Relaxed structures from a DFT study of Cd on W's site in WS2 (P63/mmc)

They can include metastable forms and reference structures, such as a clean host or a free molecule. Learned potentials proposed many of the starting structures, and made any amorphous part.

A periodic cell (CdS76W37, charge -3, atomic moments summing to 0.8 μB), relaxed in r2SCAN+rVV10:
114
Lattice="-11.0967 -8.2372 0 -12.6819 5.4914 0 -6.341 0 -12.4942" pbc="T T T"
S -15.686 -7.421 -10.985
S -17.439 -4.362 -10.987
S -8.09 0.814 -10.977
S -23.744 -4.585 -10.938
S -20.575 -4.588 -10.909
S -14.289 -4.592 -10.911
S -25.304 -1.855 -10.942
S -9.569 -1.871 -10.947
S -22.169 -1.833 -10.935
S -19.031 -1.752 -10.944
S -15.847 -1.764 -10.948
S -12.707 -1.849 -10.938
S -23.795 0.898 -10.935
S -20.618 0.941 -10.935
S -14.264 0.918 -10.94
S -11.151 0.888 -10.943
S -17.44 0.952 -10.937
S -15.796 3.63 -10.945
S -19.023 3.689 -10.91
Cd -17.42 -6.385 -9.37
W -14.177 -6.442 -9.371
W -25.321 -3.68 -9.372
W -22.166 -3.667 -9.372
W -12.698 -3.676 -9.371
W -19.029 -3.551 -9.372
W -15.833 -3.555 -9.372
W -8.009 -0.984 -9.372
W -23.753 -0.933 -9.372
W -20.606 -0.878 -9.372
W -17.436 -0.866 -9.372
W -14.272 -0.897 -9.372
W -11.135 -0.94 -9.372
W -22.225 1.822 -9.372
W -15.83 1.831 -9.372
W -12.691 1.822 -9.372
W -9.595 1.788 -9.372
W -19.027 1.856 -9.372
W -17.357 4.515 -9.372
S -15.684 -7.423 -7.757
S -20.575 -4.588 -7.835
S -14.289 -4.591 -7.832
S -11.112 -4.594 -7.809
S -17.438 -4.361 -7.757
S -25.302 -1.855 -7.802
S -9.569 -1.871 -7.797
S -22.169 -1.833 -7.809
S -19.031 -1.753 -7.801
S -15.847 -1.764 -7.796
S -12.707 -1.849 -7.806
S -8.091 0.814 -7.765
S -20.617 0.942 -7.809
S -14.264 0.918 -7.804
S -11.151 0.888 -7.801
S -17.44 0.952 -7.808
S -15.796 3.63 -7.799
S -19.022 3.689 -7.835
S -12.647 3.653 -7.806
S -17.436 -6.406 -4.696
S -14.264 -6.406 -4.689
S -11.096 -6.406 -4.679
S -22.193 -3.658 -4.684
S -19.025 -3.659 -4.69
S -15.849 -3.661 -4.69
S -12.68 -3.662 -4.684
S -9.513 -3.663 -4.683
S -20.61 -0.915 -4.683
S -17.438 -0.915 -4.688
S -14.265 -0.915 -4.685
S -11.096 -0.916 -4.687
S -7.926 -0.917 -4.691
S -4.754 -0.915 -4.691
S -19.023 1.831 -4.687
S -15.852 1.831 -4.686
S -12.681 1.833 -4.686
S -9.512 1.833 -4.691
S -14.267 4.579 -4.685
W -12.682 -7.321 -3.119
W -20.608 -4.575 -3.123
W -17.437 -4.574 -3.131
W -14.266 -4.576 -3.124
W -11.096 -4.575 -3.117
W -7.926 -4.577 -3.123
W -22.192 -1.83 -3.117
W -19.024 -1.83 -3.124
W -15.852 -1.832 -3.126
W -12.681 -1.831 -3.123
W -9.51 -1.83 -3.124
W -6.34 -1.829 -3.125
W -17.437 0.916 -3.125
W -14.266 0.917 -3.124
W -11.096 0.916 -3.126
W -7.925 0.915 -3.132
W -4.754 0.916 -3.13
W -15.852 3.663 -3.125
W -12.681 3.663 -3.124
S -14.27 -6.406 -1.56
S -11.097 -6.406 -1.552
S -22.192 -3.662 -1.557
S -19.021 -3.661 -1.563
S -15.853 -3.662 -1.563
S -12.683 -3.66 -1.557
S -9.509 -3.659 -1.558
S -6.34 -3.66 -1.561
S -20.606 -0.915 -1.557
S -17.436 -0.915 -1.563
S -14.268 -0.915 -1.563
S -11.095 -0.915 -1.561
S -7.924 -0.913 -1.565
S -4.754 -0.912 -1.563
S -15.851 1.831 -1.563
S -12.68 1.832 -1.561
S -9.508 1.829 -1.566
S -6.34 1.832 -1.57
S -14.267 4.576 -1.558

A periodic cell (CdS36W17, charge +1, net moment 1 μB), relaxed in HSE06:
54
Lattice="9.5115 0 0 4.7557 8.2372 0 0 0 12.4942" pbc="T T T"
S 1.755 0.778 1.494
S 7.823 0.847 1.52
S 9.481 3.888 1.496
S 7.948 6.423 1.505
S 11.091 6.429 1.543
S 4.773 0.902 1.55
S 3.118 3.627 1.591
S 6.346 3.651 1.579
S 4.752 6.399 1.571
W 3.208 1.742 3.112
W 6.301 1.791 3.115
Cd 9.578 1.88 3.106
W 4.735 4.556 3.11
W 7.89 4.689 3.113
W 11.044 4.656 3.11
W 6.409 7.229 3.106
W 9.511 7.324 3.11
W 12.637 7.292 3.102
S 3.116 3.631 4.63
S 6.346 3.654 4.645
S 4.75 6.401 4.643
S 1.75 0.779 4.72
S 4.77 0.901 4.674
S 7.826 0.851 4.695
S 9.483 3.891 4.728
S 7.947 6.425 4.714
S 11.095 6.433 4.672
S 3.171 1.827 7.811
S 6.339 1.827 7.811
S 9.512 1.828 7.808
S 4.753 4.573 7.81
S 7.925 4.574 7.809
S 11.095 4.574 7.808
S 6.34 7.319 7.811
S 9.51 7.322 7.811
S 12.682 7.321 7.809
W 1.59 0.918 9.357
W 4.76 0.919 9.358
W 7.932 0.919 9.356
W 3.174 3.663 9.355
W 6.345 3.663 9.355
W 9.515 3.665 9.354
W 4.76 6.41 9.356
W 7.93 6.409 9.355
W 11.101 6.41 9.353
S 3.168 1.828 10.903
S 6.341 1.829 10.902
S 9.51 1.83 10.903
S 4.753 4.574 10.901
S 7.924 4.575 10.9
S 11.095 4.577 10.9
S 6.34 7.32 10.902
S 9.511 7.319 10.901
S 12.679 7.321 10.901

A periodic cell (CdS36W17), relaxed in HSE06:
54
Lattice="9.5115 0 0 4.7557 8.2372 0 0 0 12.4942" pbc="T T T"
S 1.767 0.767 1.497
S 4.776 0.899 1.545
S 7.837 0.859 1.536
S 9.478 3.902 1.498
S 7.95 6.423 1.495
S 11.093 6.435 1.545
S 3.102 3.621 1.599
S 6.336 3.653 1.579
S 4.747 6.393 1.575
W 3.217 1.725 3.113
W 6.297 1.803 3.109
Cd 9.608 1.898 3.107
W 4.726 4.553 3.111
W 7.866 4.701 3.113
W 11.032 4.671 3.113
W 6.411 7.203 3.109
W 9.51 7.323 3.111
W 12.645 7.287 3.108
S 3.103 3.621 4.625
S 6.336 3.652 4.643
S 4.747 6.395 4.644
S 1.765 0.768 4.722
S 4.78 0.898 4.677
S 7.845 0.861 4.676
S 9.479 3.906 4.73
S 7.949 6.425 4.726
S 11.095 6.437 4.676
S 3.17 1.828 7.807
S 6.34 1.829 7.807
S 9.511 1.829 7.805
S 4.752 4.573 7.806
S 7.923 4.574 7.808
S 11.096 4.575 7.806
S 6.338 7.319 7.809
S 9.511 7.322 7.808
S 12.681 7.321 7.806
W 1.589 0.918 9.355
W 4.759 0.919 9.355
W 7.93 0.918 9.355
W 3.172 3.662 9.355
W 6.342 3.663 9.355
W 9.515 3.664 9.354
W 4.758 6.408 9.354
W 7.929 6.409 9.355
W 11.101 6.409 9.354
S 3.169 1.828 10.904
S 6.341 1.828 10.904
S 9.511 1.83 10.904
S 4.752 4.573 10.903
S 7.924 4.574 10.9
S 11.096 4.575 10.902
S 6.338 7.319 10.902
S 9.512 7.32 10.901
S 12.68 7.32 10.903

A periodic cell (CdS36W17, charge -1, net moment 1 μB), relaxed in HSE06:
54
Lattice="9.5115 0 0 4.7557 8.2372 0 0 0 12.4942" pbc="T T T"
S 1.746 0.794 1.513
S 7.802 0.843 1.535
S 9.49 3.877 1.508
S 7.952 6.426 1.526
S 4.76 0.905 1.552
S 3.144 3.647 1.596
S 6.354 3.653 1.592
S 4.756 6.413 1.586
S 11.087 6.423 1.552
W 3.221 1.775 3.119
W 6.283 1.796 3.119
Cd 9.56 1.874 3.123
W 4.751 4.572 3.119
W 7.907 4.686 3.12
W 11.077 4.653 3.119
W 6.41 7.248 3.118
W 9.508 7.323 3.119
W 12.633 7.278 3.119
S 3.144 3.647 4.643
S 6.354 3.652 4.647
S 1.746 0.793 4.725
S 7.801 0.841 4.704
S 4.76 0.904 4.686
S 9.491 3.879 4.734
S 4.756 6.413 4.652
S 7.951 6.427 4.712
S 11.088 6.422 4.686
S 3.17 1.83 7.819
S 6.34 1.829 7.819
S 9.511 1.83 7.817
S 4.754 4.575 7.819
S 7.924 4.575 7.82
S 11.096 4.576 7.819
S 6.339 7.321 7.82
S 9.511 7.323 7.82
S 12.681 7.322 7.818
W 1.589 0.919 9.368
W 4.759 0.92 9.368
W 7.93 0.919 9.368
W 3.173 3.664 9.368
W 6.344 3.664 9.368
W 9.515 3.665 9.367
W 4.759 6.41 9.368
W 7.929 6.41 9.368
W 11.102 6.41 9.367
S 3.169 1.83 10.918
S 6.341 1.829 10.918
S 9.511 1.831 10.918
S 4.754 4.575 10.917
S 7.925 4.575 10.915
S 11.097 4.576 10.916
S 6.34 7.321 10.916
S 9.512 7.321 10.915
S 12.681 7.322 10.916

A periodic cell (CdS36W17, charge -2), relaxed in HSE06:
54
Lattice="9.5115 0 0 4.7557 8.2372 0 0 0 12.4942" pbc="T T T"
S 1.733 0.802 1.517
S 7.776 0.823 1.525
S 9.492 3.851 1.519
S 7.956 6.423 1.535
S 4.745 0.915 1.561
S 3.174 3.666 1.585
S 6.36 3.657 1.588
S 4.758 6.429 1.59
S 11.082 6.404 1.551
W 3.21 1.822 3.118
W 6.276 1.808 3.119
Cd 9.536 1.855 3.123
W 4.767 4.584 3.119
W 11.107 4.629 3.119
W 7.922 4.674 3.119
W 6.425 7.265 3.118
W 9.505 7.315 3.118
W 12.618 7.269 3.118
S 6.359 3.656 4.65
S 4.759 6.429 4.647
S 1.734 0.799 4.719
S 7.775 0.82 4.714
S 4.744 0.913 4.676
S 3.174 3.666 4.653
S 9.493 3.853 4.721
S 7.956 6.424 4.701
S 11.083 6.403 4.686
S 3.17 1.831 7.818
S 6.341 1.829 7.818
S 9.511 1.83 7.817
S 4.755 4.577 7.818
S 7.926 4.576 7.818
S 11.096 4.576 7.817
S 6.34 7.322 7.819
S 9.512 7.324 7.819
S 12.681 7.323 7.817
W 1.59 0.919 9.369
W 4.759 0.921 9.369
W 7.93 0.919 9.368
W 3.173 3.664 9.368
W 6.345 3.664 9.369
W 9.515 3.666 9.368
W 4.759 6.411 9.368
W 7.929 6.41 9.368
W 11.102 6.409 9.368
S 3.169 1.83 10.92
S 6.341 1.829 10.92
S 9.511 1.83 10.92
S 4.756 4.576 10.918
S 7.926 4.575 10.918
S 11.097 4.576 10.918
S 6.341 7.322 10.919
S 9.513 7.322 10.918
S 12.681 7.322 10.919

A periodic cell (CdS36W17, charge -3, net moment 1 μB), relaxed in HSE06:
54
Lattice="9.5115 0 0 4.7557 8.2372 0 0 0 12.4942" pbc="T T T"
S 1.728 0.812 1.51
S 7.793 0.837 1.521
S 4.754 0.91 1.546
S 9.495 3.844 1.505
S 7.949 6.422 1.544
S 11.086 6.414 1.546
S 3.165 3.66 1.587
S 6.351 3.662 1.586
S 4.76 6.42 1.591
W 3.229 1.811 3.12
W 6.266 1.812 3.118
Cd 9.544 1.859 3.122
W 4.757 4.579 3.119
W 11.105 4.64 3.118
W 7.914 4.66 3.117
W 6.41 7.268 3.121
W 9.509 7.32 3.119
W 12.622 7.266 3.121
S 6.352 3.661 4.649
S 1.731 0.809 4.732
S 7.793 0.833 4.719
S 4.756 0.908 4.692
S 3.165 3.661 4.651
S 9.495 3.842 4.731
S 4.76 6.418 4.651
S 7.95 6.42 4.693
S 11.086 6.411 4.692
S 3.17 1.83 7.816
S 6.342 1.828 7.816
S 9.511 1.831 7.814
S 4.755 4.577 7.815
S 7.925 4.576 7.816
S 11.096 4.576 7.815
S 6.339 7.322 7.817
S 9.511 7.324 7.817
S 12.681 7.324 7.814
W 1.589 0.918 9.367
W 4.759 0.921 9.369
W 7.93 0.919 9.368
W 3.173 3.664 9.368
W 6.344 3.663 9.368
W 9.515 3.666 9.368
W 4.758 6.411 9.368
W 7.928 6.409 9.368
W 11.102 6.409 9.367
S 3.169 1.829 10.921
S 6.343 1.828 10.922
S 9.512 1.83 10.921
S 4.756 4.576 10.921
S 7.924 4.575 10.919
S 11.097 4.576 10.92
S 6.34 7.322 10.92
S 9.512 7.321 10.919
S 12.681 7.324 10.921

A periodic cell (CdS36W17, charge -4), relaxed in HSE06:
54
Lattice="9.5115 0 0 4.7557 8.2372 0 0 0 12.4942" pbc="T T T"
S 1.724 0.822 1.514
S 7.799 0.843 1.508
S 4.765 0.905 1.529
S 9.502 3.844 1.502
S 11.092 6.431 1.536
S 3.154 3.652 1.591
S 6.343 3.664 1.581
S 4.761 6.41 1.591
S 7.94 6.423 1.556
W 3.25 1.79 3.122
W 6.259 1.813 3.115
Cd 9.535 1.853 3.122
W 4.75 4.572 3.119
W 7.911 4.647 3.114
W 11.099 4.663 3.116
W 6.391 7.271 3.126
W 9.518 7.33 3.119
W 12.629 7.26 3.124
S 3.152 3.655 4.647
S 6.348 3.665 4.648
S 1.732 0.818 4.737
S 7.8 0.837 4.732
S 4.771 0.903 4.708
S 9.502 3.838 4.728
S 4.758 6.404 4.659
S 7.944 6.417 4.683
S 11.089 6.424 4.703
S 3.173 1.83 7.815
S 6.341 1.823 7.809
S 9.514 1.833 7.81
S 4.761 4.579 7.809
S 7.922 4.574 7.818
S 11.097 4.576 7.815
S 6.335 7.32 7.817
S 9.514 7.324 7.811
S 12.679 7.329 7.806
W 1.588 0.918 9.366
W 4.763 0.914 9.369
W 7.931 0.921 9.367
W 3.18 3.668 9.367
W 6.341 3.652 9.367
W 9.515 3.664 9.369
W 4.751 6.412 9.368
W 7.929 6.413 9.368
W 11.099 6.414 9.366
S 3.171 1.831 10.922
S 6.344 1.823 10.931
S 9.515 1.831 10.924
S 4.762 4.579 10.926
S 7.92 4.573 10.917
S 11.097 4.579 10.919
S 6.336 7.322 10.919
S 9.515 7.323 10.925
S 12.678 7.327 10.924

A periodic cell (CdS36W17, charge -2, net moment 2 μB), relaxed in HSE06 with forces of up to 0.13 eV/Å left:
54
Lattice="9.5115 0 0 4.7557 8.2372 0 0 0 12.4942" pbc="T T T"
S 1.743 0.809 1.504
S 7.812 0.849 1.529
S 4.769 0.898 1.533
S 9.5 3.868 1.497
S 7.943 6.423 1.539
S 11.088 6.435 1.537
S 3.135 3.64 1.599
S 6.347 3.66 1.586
S 4.757 6.405 1.585
W 3.243 1.767 3.12
W 6.27 1.807 3.118
Cd 9.561 1.874 3.122
W 4.744 4.567 3.119
W 7.903 4.661 3.119
W 11.078 4.672 3.118
W 6.392 7.257 3.12
W 9.516 7.328 3.119
W 12.634 7.269 3.121
S 3.134 3.642 4.639
S 6.347 3.66 4.65
S 1.745 0.807 4.736
S 7.812 0.845 4.711
S 4.772 0.896 4.705
S 9.5 3.869 4.741
S 4.757 6.405 4.655
S 7.944 6.422 4.699
S 11.087 6.432 4.701
S 3.17 1.829 7.817
S 6.341 1.828 7.816
S 9.511 1.831 7.816
S 4.755 4.576 7.816
S 7.925 4.575 7.817
S 11.095 4.576 7.815
S 6.339 7.322 7.818
S 9.51 7.324 7.818
S 12.681 7.325 7.814
W 1.589 0.918 9.368
W 4.759 0.92 9.369
W 7.93 0.919 9.368
W 3.173 3.663 9.368
W 6.343 3.662 9.368
W 9.515 3.666 9.368
W 4.757 6.41 9.368
W 7.928 6.41 9.368
W 11.102 6.41 9.367
S 3.169 1.829 10.921
S 6.343 1.828 10.922
S 9.511 1.831 10.92
S 4.755 4.575 10.92
S 7.925 4.575 10.918
S 11.096 4.577 10.919
S 6.339 7.322 10.919
S 9.512 7.32 10.918
S 12.681 7.323 10.92

A periodic cell (CdS36W17, net moment 2 μB), relaxed in HSE06:
54
Lattice="9.5115 0 0 4.7557 8.2372 0 0 0 12.4942" pbc="T T T"
S 1.739 0.8 1.51
S 7.792 0.832 1.514
S 9.492 3.861 1.515
S 7.948 6.423 1.538
S 4.76 0.91 1.564
S 3.155 3.654 1.591
S 6.357 3.652 1.591
S 4.755 6.421 1.587
S 11.087 6.418 1.556
W 3.207 1.786 3.118
W 6.296 1.793 3.122
Cd 9.54 1.855 3.124
W 4.755 4.574 3.119
W 11.077 4.64 3.12
W 7.93 4.665 3.121
W 6.414 7.278 3.118
W 9.512 7.324 3.119
W 12.624 7.293 3.116
S 3.155 3.654 4.648
S 4.755 6.423 4.648
S 1.738 0.799 4.726
S 7.789 0.832 4.727
S 4.757 0.909 4.675
S 6.356 3.653 4.651
S 9.493 3.865 4.729
S 7.948 6.424 4.701
S 11.09 6.42 4.682
S 3.171 1.83 7.82
S 6.34 1.83 7.82
S 9.511 1.83 7.818
S 4.755 4.576 7.819
S 7.925 4.576 7.82
S 11.096 4.576 7.819
S 6.34 7.321 7.821
S 9.511 7.323 7.82
S 12.682 7.322 7.819
W 1.589 0.919 9.368
W 4.76 0.92 9.368
W 7.93 0.919 9.367
W 3.174 3.665 9.368
W 6.345 3.665 9.367
W 9.516 3.665 9.367
W 4.759 6.41 9.368
W 7.93 6.41 9.367
W 11.102 6.41 9.367
S 3.17 1.83 10.917
S 6.341 1.83 10.916
S 9.511 1.831 10.917
S 4.755 4.575 10.916
S 7.925 4.576 10.914
S 11.096 4.577 10.915
S 6.34 7.321 10.915
S 9.512 7.321 10.915
S 12.681 7.321 10.915

A periodic cell (CdS36W17, charge -1, net moment 3 μB), relaxed in HSE06:
54
Lattice="9.5115 0 0 4.7557 8.2372 0 0 0 12.4942" pbc="T T T"
S 1.73 0.814 1.502
S 7.807 0.843 1.512
S 9.497 3.847 1.501
S 4.765 0.905 1.555
S 3.151 3.652 1.592
S 6.35 3.658 1.59
S 4.756 6.415 1.589
S 7.942 6.42 1.55
S 11.09 6.425 1.553
W 3.22 1.785 3.119
W 6.289 1.798 3.12
Cd 9.543 1.858 3.122
W 4.748 4.57 3.119
W 7.925 4.647 3.119
W 11.082 4.645 3.119
W 6.398 7.285 3.119
W 9.515 7.326 3.119
W 12.628 7.291 3.119
S 3.151 3.651 4.646
S 6.35 3.658 4.649
S 4.756 6.415 4.649
S 1.73 0.813 4.737
S 7.805 0.843 4.728
S 4.765 0.904 4.684
S 9.498 3.848 4.739
S 7.942 6.419 4.689
S 11.091 6.425 4.685
S 3.171 1.83 7.82
S 6.341 1.83 7.819
S 9.511 1.83 7.817
S 4.755 4.576 7.819
S 7.925 4.576 7.819
S 11.096 4.576 7.819
S 6.34 7.322 7.82
S 9.51 7.322 7.82
S 12.682 7.323 7.818
W 1.589 0.919 9.368
W 4.76 0.92 9.369
W 7.931 0.92 9.368
W 3.174 3.665 9.368
W 6.344 3.664 9.368
W 9.515 3.665 9.367
W 4.759 6.41 9.368
W 7.928 6.41 9.368
W 11.102 6.41 9.367
S 3.17 1.83 10.917
S 6.342 1.83 10.917
S 9.511 1.831 10.918
S 4.755 4.575 10.917
S 7.925 4.575 10.915
S 11.097 4.576 10.916
S 6.34 7.321 10.916
S 9.511 7.321 10.915
S 12.681 7.322 10.916

A periodic cell (CdS36W17, charge +1, net moment 1 μB), relaxed in DD-RSH-CAM:
54
Lattice="9.5115 0 0 4.7557 8.2372 0 0 0 12.4942" pbc="T T T"
S 1.759 0.776 1.489
S 7.822 0.847 1.514
S 4.774 0.904 1.549
S 9.48 3.892 1.491
S 7.948 6.422 1.503
S 11.092 6.429 1.542
S 3.119 3.628 1.586
S 6.345 3.652 1.574
S 4.753 6.397 1.566
W 3.206 1.744 3.112
W 6.303 1.796 3.116
Cd 9.579 1.88 3.106
W 4.735 4.556 3.11
W 7.886 4.687 3.114
W 11.045 4.654 3.11
W 6.406 7.226 3.106
W 9.511 7.324 3.11
W 12.641 7.292 3.102
S 3.117 3.632 4.635
S 4.75 6.4 4.647
S 1.754 0.777 4.726
S 4.771 0.902 4.675
S 7.825 0.851 4.701
S 6.344 3.655 4.651
S 9.483 3.895 4.733
S 7.946 6.425 4.717
S 11.097 6.433 4.673
S 3.171 1.827 7.809
S 6.339 1.826 7.809
S 9.511 1.827 7.806
S 4.753 4.573 7.808
S 7.924 4.574 7.808
S 11.094 4.573 7.806
S 6.339 7.318 7.81
S 9.509 7.322 7.809
S 12.682 7.32 7.807
W 1.59 0.918 9.357
W 4.76 0.919 9.358
W 7.931 0.919 9.356
W 3.174 3.663 9.355
W 6.345 3.663 9.355
W 9.515 3.665 9.354
W 4.759 6.41 9.357
W 7.93 6.409 9.355
W 11.101 6.41 9.353
S 3.168 1.828 10.905
S 6.341 1.829 10.904
S 9.51 1.83 10.905
S 4.752 4.573 10.903
S 7.923 4.575 10.901
S 11.095 4.576 10.902
S 6.339 7.319 10.904
S 9.511 7.318 10.902
S 12.678 7.32 10.903

A periodic cell (CdS36W17), relaxed in DD-RSH-CAM:
54
Lattice="9.5115 0 0 4.7557 8.2372 0 0 0 12.4942" pbc="T T T"
S 1.77 0.766 1.492
S 4.777 0.901 1.545
S 7.836 0.858 1.53
S 9.478 3.906 1.492
S 7.95 6.422 1.494
S 11.094 6.435 1.544
S 3.103 3.622 1.594
S 6.336 3.654 1.574
S 4.747 6.393 1.57
W 3.215 1.729 3.113
W 6.299 1.805 3.109
Cd 9.607 1.897 3.107
W 4.726 4.553 3.111
W 7.865 4.699 3.113
W 11.034 4.667 3.113
W 6.409 7.204 3.108
W 9.509 7.323 3.111
W 12.648 7.288 3.109
S 3.105 3.623 4.631
S 6.336 3.653 4.648
S 4.748 6.395 4.649
S 1.768 0.766 4.728
S 4.781 0.9 4.677
S 7.844 0.86 4.684
S 9.478 3.909 4.736
S 7.949 6.424 4.728
S 11.096 6.437 4.677
S 3.17 1.828 7.805
S 6.339 1.828 7.804
S 9.511 1.828 7.802
S 4.751 4.573 7.804
S 7.922 4.574 7.806
S 11.095 4.574 7.803
S 6.338 7.319 7.807
S 9.511 7.322 7.806
S 12.68 7.321 7.803
W 1.589 0.917 9.355
W 4.759 0.919 9.355
W 7.93 0.918 9.354
W 3.172 3.662 9.354
W 6.342 3.663 9.355
W 9.514 3.664 9.354
W 4.757 6.407 9.354
W 7.929 6.409 9.354
W 11.101 6.409 9.354
S 3.169 1.828 10.906
S 6.34 1.828 10.906
S 9.51 1.829 10.907
S 4.751 4.572 10.906
S 7.923 4.574 10.902
S 11.095 4.575 10.904
S 6.338 7.318 10.904
S 9.512 7.32 10.903
S 12.68 7.32 10.905

A periodic cell (CdS36W17, charge -1, net moment 1 μB), relaxed in DD-RSH-CAM:
54
Lattice="9.5115 0 0 4.7557 8.2372 0 0 0 12.4942" pbc="T T T"
S 1.75 0.791 1.508
S 7.801 0.841 1.531
S 9.49 3.881 1.505
S 7.952 6.426 1.524
S 4.761 0.907 1.552
S 3.144 3.647 1.593
S 6.354 3.654 1.587
S 4.756 6.413 1.582
S 11.088 6.423 1.55
W 3.219 1.776 3.119
W 6.285 1.8 3.119
Cd 9.561 1.874 3.123
W 4.751 4.572 3.119
W 7.905 4.686 3.12
W 11.075 4.653 3.119
W 6.41 7.246 3.118
W 9.508 7.323 3.119
W 12.635 7.278 3.119
S 3.144 3.647 4.646
S 1.751 0.79 4.73
S 7.801 0.839 4.709
S 4.761 0.906 4.687
S 6.353 3.654 4.652
S 9.49 3.883 4.737
S 4.757 6.413 4.656
S 7.951 6.427 4.714
S 11.089 6.423 4.688
S 3.17 1.83 7.817
S 6.34 1.829 7.817
S 9.511 1.83 7.815
S 4.754 4.575 7.816
S 7.923 4.575 7.817
S 11.096 4.575 7.816
S 6.339 7.321 7.818
S 9.511 7.323 7.818
S 12.681 7.322 7.816
W 1.589 0.918 9.368
W 4.759 0.92 9.368
W 7.93 0.919 9.368
W 3.173 3.664 9.368
W 6.343 3.664 9.368
W 9.515 3.665 9.367
W 4.758 6.409 9.368
W 7.929 6.41 9.368
W 11.102 6.409 9.367
S 3.169 1.829 10.92
S 6.341 1.829 10.92
S 9.51 1.83 10.921
S 4.754 4.574 10.92
S 7.924 4.575 10.917
S 11.096 4.575 10.918
S 6.339 7.32 10.918
S 9.512 7.321 10.918
S 12.681 7.321 10.919

A periodic cell (CdS36W17, charge -2), relaxed in DD-RSH-CAM with forces of up to 0.12 eV/Å left:
54
Lattice="9.5115 0 0 4.7557 8.2372 0 0 0 12.4942" pbc="T T T"
S 1.734 0.8 1.512
S 7.777 0.822 1.519
S 9.492 3.854 1.514
S 7.957 6.423 1.536
S 11.084 6.406 1.549
S 4.747 0.916 1.563
S 3.171 3.665 1.585
S 6.358 3.659 1.585
S 4.759 6.428 1.587
W 3.207 1.819 3.117
W 6.282 1.814 3.119
Cd 9.532 1.855 3.124
W 4.765 4.584 3.118
W 11.103 4.631 3.119
W 7.923 4.67 3.118
W 6.422 7.268 3.117
W 9.508 7.315 3.118
W 12.624 7.269 3.118
S 4.761 6.428 4.649
S 1.736 0.797 4.723
S 7.775 0.818 4.72
S 4.746 0.914 4.673
S 3.171 3.665 4.651
S 6.358 3.659 4.651
S 9.493 3.856 4.726
S 7.956 6.425 4.7
S 11.084 6.405 4.687
S 3.17 1.83 7.819
S 6.341 1.828 7.818
S 9.511 1.83 7.819
S 4.755 4.577 7.819
S 7.926 4.576 7.819
S 11.095 4.576 7.817
S 6.34 7.322 7.82
S 9.511 7.324 7.82
S 12.68 7.323 7.817
W 1.59 0.918 9.369
W 4.759 0.921 9.369
W 7.929 0.918 9.369
W 3.173 3.663 9.369
W 6.345 3.663 9.369
W 9.515 3.666 9.368
W 4.759 6.411 9.369
W 7.928 6.41 9.369
W 11.102 6.408 9.369
S 3.169 1.829 10.921
S 6.341 1.827 10.921
S 9.511 1.83 10.919
S 4.756 4.575 10.918
S 7.926 4.575 10.918
S 11.096 4.575 10.919
S 6.341 7.322 10.92
S 9.513 7.321 10.918
S 12.68 7.323 10.92

A periodic cell (CdS36W17, charge -3, net moment 1 μB), relaxed in DD-RSH-CAM:
54
Lattice="9.5115 0 0 4.7557 8.2372 0 0 0 12.4942" pbc="T T T"
S 1.728 0.81 1.509
S 7.792 0.836 1.517
S 4.754 0.909 1.545
S 9.495 3.849 1.504
S 7.951 6.423 1.542
S 11.086 6.417 1.542
S 3.162 3.658 1.589
S 6.352 3.662 1.584
S 4.76 6.42 1.591
W 3.228 1.805 3.119
W 6.269 1.812 3.117
Cd 9.543 1.86 3.123
W 4.757 4.578 3.119
W 11.1 4.646 3.118
W 7.918 4.663 3.116
W 6.412 7.269 3.121
W 9.511 7.321 3.119
W 12.624 7.265 3.121
S 3.161 3.66 4.648
S 6.354 3.661 4.648
S 1.733 0.806 4.733
S 7.792 0.831 4.722
S 4.757 0.907 4.692
S 9.495 3.847 4.732
S 4.76 6.418 4.653
S 7.952 6.422 4.696
S 11.086 6.413 4.696
S 3.17 1.829 7.816
S 6.341 1.826 7.814
S 9.511 1.831 7.816
S 4.757 4.577 7.814
S 7.925 4.575 7.817
S 11.096 4.576 7.815
S 6.338 7.321 7.817
S 9.512 7.324 7.816
S 12.68 7.325 7.812
W 1.59 0.917 9.367
W 4.759 0.92 9.369
W 7.929 0.918 9.368
W 3.174 3.664 9.368
W 6.343 3.659 9.368
W 9.515 3.666 9.369
W 4.755 6.411 9.369
W 7.928 6.41 9.368
W 11.101 6.409 9.368
S 3.169 1.829 10.923
S 6.343 1.826 10.926
S 9.512 1.83 10.92
S 4.758 4.576 10.922
S 7.923 4.574 10.918
S 11.096 4.576 10.92
S 6.339 7.322 10.921
S 9.513 7.321 10.921
S 12.679 7.325 10.922

A periodic cell (CdS36W17, charge -4), relaxed in DD-RSH-CAM:
54
Lattice="9.5115 0 0 4.7557 8.2372 0 0 0 12.4942" pbc="T T T"
S 1.726 0.82 1.513
S 7.799 0.844 1.511
S 4.765 0.902 1.526
S 9.501 3.849 1.5
S 7.943 6.425 1.547
S 11.09 6.434 1.533
S 3.151 3.649 1.593
S 6.344 3.664 1.581
S 4.761 6.412 1.593
W 3.252 1.785 3.121
W 6.256 1.811 3.114
Cd 9.539 1.858 3.122
W 4.75 4.572 3.119
W 7.914 4.656 3.112
W 11.095 4.668 3.115
W 6.4 7.27 3.126
W 9.517 7.329 3.119
W 12.626 7.259 3.125
S 3.149 3.653 4.644
S 6.351 3.664 4.645
S 1.735 0.815 4.737
S 7.8 0.837 4.729
S 4.772 0.9 4.711
S 9.501 3.842 4.73
S 4.759 6.405 4.659
S 7.947 6.419 4.691
S 11.087 6.425 4.706
S 3.173 1.829 7.814
S 6.341 1.82 7.808
S 9.514 1.833 7.813
S 4.762 4.579 7.808
S 7.921 4.574 7.817
S 11.097 4.576 7.814
S 6.334 7.319 7.816
S 9.514 7.324 7.809
S 12.678 7.33 7.804
W 1.59 0.916 9.366
W 4.762 0.913 9.369
W 7.929 0.92 9.368
W 6.34 3.649 9.367
W 3.18 3.667 9.368
W 9.514 3.666 9.37
W 4.748 6.412 9.368
W 7.93 6.414 9.368
W 11.098 6.413 9.367
S 3.171 1.83 10.924
S 6.343 1.821 10.934
S 9.515 1.831 10.922
S 4.763 4.579 10.928
S 7.919 4.573 10.917
S 11.097 4.579 10.92
S 6.335 7.321 10.921
S 9.515 7.323 10.928
S 12.676 7.329 10.926
